Within PBEsol, Cs2Sr2BiAs in P4mm (remark: doubtful) is found to have a harmonic mean of the directional hole effective masses of 0.784 m₀. stannite SnHgCu2Se4 in I-42m, tetragonal (uniaxial strain ε = +1% along [110]) was studied in PBEsol, where its volume equals 24.2 A^3/atom. In the lab, unstrained SnHgCu2Se4 (I-42m) shows a volume of 24.25 Å³/atom (diffraction).